Simulation summary

| Compound | Symmetry | Case | Functional | Remark | Result | experimental value |
|---|---|---|---|---|---|---|
| La1 O3 Y1 | P-6m2, No. 187 | neutral Y-on-La antisite defect (Y_La), supercell size: 45 atoms, reference: pure elements | OFR2 | doubtful: it includes the strain energy of another functional's geometry | formation energy -0.18 eV | - |
| Ca1 Si2 Zn2 | I4/mmm, No. 139 | - | DFT (r2SCAN) | - | lattice constant a 4.207 Å; lattice constant c 10.11 Å; density 4.214 g/cm³; mean distance to the nearest neighbour 2.576 Å; shortest distance between two atoms 2.339 Å | a = 4.17, c = 10.58 Å |
| L10 NiPt | P4/mmm, No. 123 | Ag substituting for Ni (Ag_Ni), dopant: Ag, 12.5% | DFT (r2SCAN) | - | lattice constant a 2.728 Å; lattice constant c 3.632 Å; mean distance from the doped site to its 12 nearest neighbours 2.721 Å; change in volume per atom 3.037 % | - |
| Co2 Fe4 Mn1 | Fmm2, No. 42 | Ga substituting for Co (Ga_Co) (site 2 of 2), dopant: Ga, 25% | DFT (LDA) | - | density of states within about 0.4 eV of the Fermi level 1.143 states/eV per atom; spin polarisation near the Fermi level -1.46 %; net spin moment of the cell 24.52 μB; largest spin moment on one atom 2.596 μB | - |
| Ag2 As1 S4 Tl1 | I222, No. 23 | - | MACE-MPA-0 (machine-learned potential) | doubtful: it relaxed to a cell whose proportions differ from the given one's by over 8% | volume 24.8 Å³ per atom | - |
| rock salt SrO | - | Ag substituting for Sr (Ag_Sr), 1 of 16 replaced | DFT (r2SCAN) | - | substitution energy 6.23 eV | - |
| Nb15 Ta1 | Cmmm, No. 65 | neutral Ta-on-Nb antisite defect (Ta_Nb) (site 2 of 7), 32-site supercell | hybrid DFT (HSE06) | - | density of states within about 0.4 eV of the Fermi level 1.209 states/eV per atom | - |
| Ni4 Rh1 Sc1 | F-43m, No. 216 | - | DFT-PBEsol | - | density of states within about 0.4 eV of the Fermi level 1.563 states/eV per atom; spin polarisation near the Fermi level -23.80 %; largest spin moment on one atom 0.357 μB | - |